DFT results

formula & space group & case & experiment & method & remark & result \\
\hline
Ag$_{5}$Al$_{7}$ & No. 10 & point defect Si$_{Al}$ (next to 7 Ag and 5 Al), sublattice concentration 1/14 & - & TM & doubtful: it includes the strain energy of another functional's geometry & substitution energy E$_{sub}$ 0.40 eV \\
Hf$_{2}$InTe$_{4}$ & No. 10 & point defect Ti$_{Hf}$ (site 1 of 2), sublattice concentration 1/8 & - & PBEsol & - & substitution energy E$_{sub}$ 0.30 eV \\
Pd$_{3}$In$_{7}$ & No. 229 & - & - & HSE06 & - & DOS within ~0.4 eV of E$_{F}$ 0.189 states/eV per atom \\
InAlAs$_{2}$ & No. 38 & point defect Si$_{As}$ (next to 1 As), sublattice concentration 1/18 & - & N12 & doubtful: it includes the strain energy of another functional's geometry & substitution energy E$_{sub}$ 0.18 eV \\
La$_{3}$Zn$_{2}$Al & No. 123 & (110) surface plane, 5.2 Å thick & - & HISS+SOC & doubtful & DOS within ~0.2 eV of E$_{F}$ 0.597 states/eV per atom \\
Sc$_{2}$Mo$_{2}$C$_{3}$ & No. 12 & - & - & r²SCAN & - & unit-cell parameter a 10.98 Å; length of lattice vector b 3.202 Å; lattice parameter c 5.478 Å; density 5.768 g/cc; average nearest-neighbour interatomic distance 2.125 Å; conventional unit cell angle β 108.2 ° \\
MnFe5Ni4 & P4mm & (110) surface, 6.9 Å film & - & PBEsol & - & work function 4.61 eV \\
anatase hafnium(IV) oxide & No. 141 & (110) surface plane, 7.0 Å thick & bulk HfO2 (monoclinic, P21/c): smallest direct gap = 5.61 eV (powder, 300 K, diffuse reflectance) & HSE06@PBE & - & computed min. direct gap 5.091 eV \\
Ba$_{8}$Cu$_{3}$Au$_{3}$Zn$_{2}$ & No. 42 & - & - & HSE06 & - & computed electronic band gap 0.00 eV \\
Zr$_{10}$Ga$_{2}$Cd$_{3}$In & No. 42 & - & - & r²SCAN & - & DOS within ~0.4 eV of E$_{F}$ 1.121 states/eV per atom; enthalpy of mixing ΔH$_{mix}$ from the I4/mcm end members Zr$_{5}$GaCd$_{2}$ and Zr$_{5}$GaIn$_{2}$ -0.022 meV atom⁻¹ \\
HfSiO4 & I41/amd & Rh substituting for Hf, 1 in 8 & - & r²SCAN & - & total spin moment per cell 1 Bohr magnetons; maximum atom-resolved spin moment 0.553 Bohr magnetons \\
Fr$_{2}$AlSb$_{2}$ & No. 15 & point defect Cd$_{Al}$, sublattice concentration 1/6 & - & PET-MAD-S 1.6 (machine-learned potential) & - & substitution energy E$_{sub}$ 1.06 eV \\
HfTaGe & I4/mmm & Zr substituting for Hf, 10% Zr & - & N12 & - & DOS within ~0.4 eV of E$_{F}$ 0.479 states/eV per atom \\
SnGe$_{2}$SiSeS$_{7}$ & No. 1 & - & - & PET-OMat-S (machine-learned potential) & - & bulk modulus 16 GPa \\
Ag$_{2}$SiSeTe$_{2}$ & No. 36 & - & - & r²SCAN & - & m$_{e}$* 0.13 m_e \\
ScNi$_{5}$Al$_{4}$ & No. 123 & (110) surface plane, 4.1 Å thick & - & LDA & doubtful: it includes the strain energy of another functional's geometry & surface energy per unit area 1.87 J/m² \\